1. (010)-oriented AgMo surface (P21/m, No. 11), 8.2 Å thick: PBEsol density of states within about 0.2 eV of the Fermi energy 0.605 states/eV per atom
2. cobalt metal (Co) (Fd-3m, No. 227), (111) surface, 9.4 Å thick: PBE density of states within about 0.2 eV of the Fermi energy 1.226 states/eV per atom, spin polarization near E_F -73.61 %, maximum spin magnetic moment on a single atom 1.842 Bohr magnetons
3. (110)-oriented N2NbTa surface (Cmc21, No. 36), 8.2 Å thick: r2SCAN average nearest-neighbor distance 2.115 Å, height difference between the highest and lowest nuclei in the film 7.130 Å, shortest interatomic contact 1.975 Å
4. (11-20)-oriented AsGaInP surface (R3m, No. 160), 6.2 Å thick: LDA E_vac − E_CBM 4.9 eV
5. MoW3S8, sheet: GFN1-xTB (tight binding) (remark: doubtful: the cell and its end members may not have kept one structure) mixing enthalpy ΔH_mix with respect to WS2 and MoS2 in the same 2D structure -2.482 meV per atom
6. Ge5Si7 (P3m1, No. 156), aluminum substituting for silicon (site 4 of 7), substituted fraction x = 1/21: PW91 (remark: doubtful: it includes the strain energy of another functional's geometry) substitutional energy 0.4 eV
7. barium monosilicide (BaSi) (Cmcm, No. 63): rSCAN (remark: doubtful: it includes the strain energy of another functional's geometry) ΔH_f -0.5 eV per atom; vs measured: formation enthalpy = -100.2 kJ/mol, or -0.5193 eV/atom (powder, Knudsen effusion vapour pressures)
8. (11-20)-oriented AlBSb2 surface (R3m, No. 160), 4.0 Å thick: r2SCAN surface energy γ 0.5 J m⁻²